DFT results

## As4 Cd1 Ge1 In2 (I$\bar{4}$2m)
DFT-r2SCAN results
heat of formation: -0.26 eV atom⁻¹

## Ho1 Ni1 Si2 (Cmcm)
DFT-r2SCAN results
heat of formation: -0.88 eV atom⁻¹

## thiospinel NiCo$_2$S$_4$
DFT-r2SCAN results
heat of formation: -0.54 eV atom⁻¹

## Al3 Cu1 Sc2 (R$\bar{3}$m)
DFT-PBEsol results
heat of formation: -0.49 eV atom⁻¹

## Au5 Ga1 Zn1 (Cmcm)
DFT-r2SCAN results
heat of formation: -0.13 eV atom⁻¹

## Nb7 Pt1 (R$\bar{3}$m)
DFT-r2SCAN results
heat of formation: -0.22 eV atom⁻¹

## Cr1 Ni27 Si26 (Pm$\bar{3}$m)
DFT-PBEsol results
heat of formation: -0.39 eV atom⁻¹

## Ba3 Ca3 Mo2 N8 (P2$_1$2$_1$2$_1$)
DFT-r2SCAN results
heat of formation: -1.16 eV atom⁻¹

## N1 Zr1 (P6$_3$/mmc)
DFT-r2SCAN results
heat of formation: -1.96 eV atom⁻¹
expt.: N1 Zr1 (Fm-3m): formation enthalpy = -367.8 kJ/mol (powder, combustion calorimetry)

## Sr5SeS4 (I4/mmm)
DFT-r2SCAN results
heat of formation: -2.44 eV atom⁻¹

## ZrFe3 (P-4m2)
DFT-r2SCAN results
heat of formation: -0.15 eV atom⁻¹

## Bi1 Cu8 Nb4 O32 Sr8 Y3 (P1)
r2SCAN+U results
heat of formation: -2.57 eV atom⁻¹

## Cl5 Er1 Rb2 (Pnma)
r2SCAN+rVV10 results
heat of formation: -2.56 eV atom⁻¹

## Ge2 Na2 O7 Zr1 (P$\bar{1}$)
DFT-r2SCAN results
heat of formation: -2.38 eV atom⁻¹

## Pt3 S8 Ta2 (Pbam)
r2SCAN+rVV10 results
heat of formation: -0.86 eV atom⁻¹

## Ge2 Ni1 Pd1 (P2$_1$/m)
DFT-r2SCAN results
heat of formation: -0.33 eV atom⁻¹

## Co1 Si7 Zr16 (I422)
DFT-r2SCAN results
heat of formation: -0.72 eV atom⁻¹

## Mo7SF48 (Im-3m)
HSE06+D3 results
heat of formation: -2.38 eV atom⁻¹

## O15 Rh5 Sr6 (R32)
DFT-r2SCAN results
heat of formation: -1.99 eV atom⁻¹

## Al6 Ca4 Cr1 O16 (I$\bar{4}$)
DFT-HSE06 results
heat of formation: -2.95 eV atom⁻¹

## cubic As$_4$O$_6$
DFT-r2SCAN results
heat of formation: -1.26 eV atom⁻¹
expt.: formation enthalpy = -1313.9 kJ/mol, or -1.3618 eV/atom (octahedral, 298 K)

## La6 Mg1 Si2 (Immm)
DFT-r2SCAN results
heat of formation: -0.41 eV atom⁻¹

## Ca5 Ir1 (Pnma)
DFT-r2SCAN results
heat of formation: -0.24 eV atom⁻¹

## B2 C1 S1 (R3m)
r2SCAN+rVV10 results
heat of formation: -0.10 eV atom⁻¹